Computed values

1T-TiSe₂
functional: PBE+D3
cell volume per atom: 20.5 Å³/atom
expt.: volume = 21.80 Å³/atom (diffraction)

Sn₃HgCs₂S₈ in P2₁2₁2₁
functional: r²SCAN+D3
cell volume per atom: 30.4 Å³/atom
expt.: volume = 30.25 Å³/atom (293 K, diffraction)

Al₃SrLiN₄ in P-1
functional: DFT-LDA
cell volume per atom: 11.1 Å³/atom

Au₂Zr in I4/mmm
functional: revPBE+D3
cell volume per atom: 18.1 Å³/atom